DFT results

crystal  symmetry  system  functional  mean atomic volume [Å³ per atom]  experiment
KMgCuSe2 (potassium magnesium copper selenide)  P2/c, #13  -  r2SCAN  26.4  -
TaAu5 intermetallic  C2/m, #12  P = 12 GPa  MS1  16.1  -
SrAgO2 (strontium silver oxide)  P4/mmm, #123  +1.6% [001] uniaxial strain  BEEF-vdW  15.9  -
SnSi4Ge2C  Cm, #8  biaxial ε∥ = -1.5%, (001) plane  LDA  18.3  -
Mo3N2 (molybdenum nitride)  R-3m, #166  -  HSE06  11.0  -
HgTe  F-43m  +1% uniaxial strain along [111]  rSCAN  35.9  unstrained HgTe (F-43m): volume = 33.70 Å³/atom (diffraction)
Ta8Co3C (tantalum cobalt carbide)  P422, #89  -  r²SCAN+rVV10  14.6  -
La2AuCuGe2 (lanthanum gold copper germanide)  P3m1, #156  -  PET-OMAD-S (machine-learned potential)  22.1  -
Ga5N2As2Sb  R3m, #160  -  r2SCAN  19.1  -
ZnTiF6  R-3  -  r²SCAN+D3(BJ)  12.4  -
La3Y3Bi3Te2Se  Cm, #8  -  r2SCAN  32.0  -
Bi3SbS3Te3  Pm, #6  -2.4% [010] uniaxial strain  rVV10  30.7  -
LiZrPtGa  F-43m  +3% biaxial strain in the (001) plane  PET-MAD-S 1.6 (machine-learned potential)  16.1  -
ordered Si0.5Sn0.5  R-3m, #166  -  optPBE-vdW  28.2  -
BaFe2PAs  I4mm  +0.75% uniaxial strain along [100]  MS-PBEl  18.6  -
Zr3NbN4 (zirconium niobium nitride)  Pm-3m, #221  -  GAM  11.9  -